DFT results

Formula; Symmetry; Case; Functional; Remark; Result; experiment
Ga2AlSb3; P3m1; beryllium substituting for aluminum (Be_Al), sublattice concentration 1/4; GGA-PBE; -; calculated gap between filled and empty levels 0.000 eV; -
O3-type NaCrS2; R-3m; neutral chromium vacancy (V_Cr), 28-atom host supercell, chemical potentials taken from the elemental phases; r²SCAN+rVV10; doubtful: it includes the strain energy of another functional's geometry; formation energy 5.51 eV; -
Ni2TiSnO6; R3; -; rigid-ion Morse (force field); -; "shear modulus (Hill average) 77.53 GPa; Young's modulus (Hill average) 201.2 GPa; elastic constant C11 317.5 GPa; elastic constant C12 127.7 GPa; elastic constant C13 88.20 GPa; elastic constant C33 259.9 GPa"; -
Mo3Co3Ge2Si2; Pm; -; r²SCAN; -; volume 13.9 Å³/atom; -
CoWP; Pnma; (001) surface, 6.7 Å film; r²SCAN; -; "mean distance to the nearest neighbour 2.235 Å; distance between the film's outermost nuclei 5.508 Å; shortest distance between two atoms 2.139 Å"; -
GeSi2N4 (010) surface; P21/m; t_film = 7.4 Å; PBE+D3; -; electron affinity 4.82 eV; -
Mn2SbBi; P-6m2; -; GGA-PBE; -; volume 21.7 Å³/atom; -
ordered Cs0.25Rb1.75O; P-43m; -; HSE06@PBE; -; calculated band gap 2.94 eV; -
LaNi2P2 (100) surface; I4/mmm; t_film = 8.0 Å; r²SCAN; -; work function 3.93 eV; -
Sr2HfTiO6; I4/m; -; GGA-PBEsol; -; volume 12.6 Å³/atom; -
Si4C2SnGe; Pm; -; AM05; -; calculated gap between filled and empty levels 0.163 eV; -
SiO2 (110) surface; I-4; t_film = 6.3 Å; PBE0@PBE; -; calculated band gap 6.09 eV; bulk SiO2 (phase not stated): band gap = 9.0 eV (300 K)
ordered MgS0.5Se0.5; P-4m2; arsenic substituting for selenium (As_Se), sublattice concentration 1/8; r²SCAN+D4; -; "calculated widest gap near the Fermi level 2.400 eV; calculated gap between filled and empty levels 0.000 eV"; -
Cd3S2Se; P3m1; neutral sulfur self-interstitial (S_i), 36-atom host supercell, chemical potentials taken from the elemental phases; GGA-PBEsol; -; formation energy 1.39 eV; -
WSnS4; Pmma; -; PBE+D3(BJ); -; volume 19.9 Å³/atom; -
In4NP3 (11-20) surface; R3m; t_film = 10.2 Å; PBE0; -; calculated band gap 1.76 eV; -
ScAlIn2O6; Cm; -; MACE-MPA-0 (machine-learned potential); -; "Poisson's ratio (Hill average) 0.243; longitudinal speed of sound in a polycrystal 5.268 km/s; transverse speed of sound in a polycrystal 3.069 km/s; elastic Debye temperature 431.3 K"; -
Mn2AlSb (100) surface; P21; t_film = 14.8 Å; GGA-PBE; -; work function 4.28 eV; -
BiSbTe2; P3m1; Pb substituting for Sb (site 3 of 3), 1 in 9; MACE-MPA-0+D3(BJ) (machine-learned potential); -; substitution energy 0.22 eV; -
ordered WSe1.25S0.75; Cm; neutral sulfur vacancy (V_S) (site 1 of 3), 24-atom supercell; PBE+D3(BJ); -; "mean outward shift of the defect site's first shell of neighbours -0.058 Å; largest shift of a host atom 0.108 Å"; -
Ta3W2C5; Immm; -; GGA-PBE; -; "density 14.78 g/cm³; mean distance to the nearest neighbour 2.208 Å; lattice constant a 3.127 Å; lattice constant b 4.434 Å; lattice constant c 15.73 Å; mean distance from W to its 6 nearest neighbours 2.217 Å"; -
HfZrO3S; Pmm2; -; HSE; -; "calculated widest gap near the Fermi level 3.164 eV; calculated gap between filled and empty levels 3.164 eV"; -
Ni3Sn2Sb2; C2/m; (001) surface, 15.3 Å film; MACE-MPA-0 (machine-learned potential); -; surface energy 0.60 J/m2; -
In2AlSb3 (100) surface; I-4m2; t_film = 9.1 Å; HSE06@PBE; -; calculated band gap 1.24 eV; -
Nb2CN; Imm2; -; GGA-PBE; -; "density of states within about 0.2 eV of the Fermi level 0.519 states/eV per atom; mean Fermi velocity 3.391 10⁵ m/s"; -
Cu2O; Pn-3m; -; GGA-PBE; -; volume 13.3 Å³/atom; volume = 12.97 Å³/atom (diffraction)
ilmenite KSbO3 (11-20) surface; -; t_film = 11.0 Å; GGA-PBEsol; doubtful: it includes the strain energy of another functional's geometry; surface energy 0.71 J/m2; -
HfZrN2; P-6m2; -; PET-OMat-S (machine-learned potential); -; "shear modulus (Hill average) 140.5 GPa; Young's modulus (Hill average) 352.1 GPa; elastic constant C11 451.0 GPa; elastic constant C12 143.8 GPa; elastic constant C13 116.7 GPa; elastic constant C33 479.0 GPa"; -
ordered Si0.5Sn0.5; I-4m2; -; r²SCAN; -; density of states within about 0.4 eV of the Fermi level 0.087 states/eV per atom; -
MgHfTiO5; C2/m; -; SevenNet-l3i5+D3(BJ) (machine-learned potential); -; "shear modulus (Hill average) 62.70 GPa; Young's modulus (Hill average) 165.9 GPa; Poisson's ratio (Hill average) 0.323; longitudinal speed of sound in a polycrystal 6.565 km/s; transverse speed of sound in a polycrystal 3.359 km/s; elastic Debye temperature 484.7 K"; -
Co2NiCu2; P3m1; -; GGA-PBEsol; doubtful; "density of states within about 0.4 eV of the Fermi level 0.851 states/eV per atom; spin polarisation near the Fermi level -54.41 %"; -
BeZnO2; P3m1; (11-20) surface, 7.4 Å film; LDA; -; ionization potential 6.29 eV; -